[r²SCAN+rVV10] Na2AlF5 (#123): computed electronic band gap = 6.85 eV
[r²SCAN+U] HgCo2O4 (#11): ΔHf = -0.97 eV atom⁻¹
[r2SCAN meta-GGA] LiBi2 (P4/mmm): smallest principal plasma frequency ħω_p = 9.34 eV, solar absorptance of a flat surface = 4 %, plasmonic quality factor −ε1/ε2 at 250 nm = 0.00, R(250 nm) = 6 %, luminous transmittance in daylight (10 nm film) = 37 %, polarization contrast in reflectance at 250 nm = 3 points
[r2SCAN meta-GGA] MoTcCH (#160): computed electronic band gap = 0.00 eV
[r²SCAN+rVV10] Sn3As4 (#166): net spin moment = 0.00 μ_B/atom
[r2SCAN meta-GGA] KCaH3 (#221): cell volume per atom = 17.7 A^3/atom
[r²SCAN+rVV10] CuGaI4 (#82): cell volume per atom = 35.2 A^3/atom; vs expt.: volume 35.91 Å³/atom (diffraction)
[the Bethe-Salpeter equation (on r²SCAN's bands)] CsNaLiCl3 (#44): Eb^BSE (lowest singlet exciton) = 1.010 eV, energy separation from S1 to the first bright excitonic state = 0.000 meV, offset above S1 of the lowest singlet exciton that is not optically dark = 0.000 meV, total oscillator strength f_tot of the first bright exciton = 2.80 per nm³, polarization-maximized oscillator strength of the lowest bright excitonic transition = 8.4 per nm³, singlet–triplet energy gap ΔEST = 126.6 meV